Simulation summary

Q: What does r2SCAN give for AgPb4Se4S4 (R3m)?
A: The density of states within about 0.4 eV of the Fermi energy is 0.401 states/eV per atom.

Task: estimate the LAK result for HfZr2CN2 (P3m1).
Answer: ΔHf -1.61 eV atom⁻¹

Task: estimate the PBE+D3(BJ) result for SnSSe (P-3m1).
Answer: volume per atom 24.0 Å^3/atom

Task: estimate the PBE result for GeSiN2O (P2_1) ((100) in-plane biaxial strain of +3%, no out-of-plane cell relaxation).
Answer: harmonic mean of the directional hole effective masses 3.889 m_e, E(ε) − E(0) 19.23 meV atom⁻¹ and direction-averaged in-plane stress σip (positive for tension) 7.890 GPa

Task: estimate the r2SCAN result for PbBiFeTiO6 (Imm2) ((100) in-plane biaxial strain of -1.5%, no out-of-plane cell relaxation).
Answer: mean nearest-neighbor separation 1.976 Å, minimum distance from Pb to its nearest neighbors 2.511 Å and maximum distance from Pb to its first-shell neighbors 2.779 Å

Q: What does PBE+D3(BJ) give for In3GaSe2S2 (P3m1)?
A: The volume per atom is 26.5 Å^3/atom.

Task: estimate the GFN1-xTB (tight binding) result for GeSi2N4 (Imma).
Answer: volume per atom 9.4 Å^3/atom

Task: estimate the PET-MAD-S 1.6 (machine-learned potential) result for alpha-Ga2O3 (R-3c).
Answer: volume per atom 9.7 Å^3/atom
In experiments on Ga2O3 (C2/m), the volume is 10.44 Å³/atom (273 K, diffraction).

Q: What does PBE give for PtSi2C2Sn (Imm2)?
A: The maximum distance from Pt to its first-shell neighbors is 2.387 Å.

Task: estimate the MACE-MPA-0+D3(BJ) (machine-learned potential) result for PbTiO2S (P4/mmm) (remark: without LO-TO splitting).
Answer: highest Γ-point phonon frequency 359 cm^-1

Q: What does r2SCAN give for AsTe (P6_3/mmc) (B4-type starting model)?
A: The mass per unit volume is 5.339 g/cc, the mean nearest-neighbor separation is 2.872 Å, the lattice parameter a is 4.975 Å, the lattice constant c is 5.877 Å and the smallest separation between any tellurium atom and another atom is 2.872 Å.

Q: What does PBEsol give for TaWMo2N4 (P3m1)?
A: The ΔHf is -0.72 eV atom⁻¹.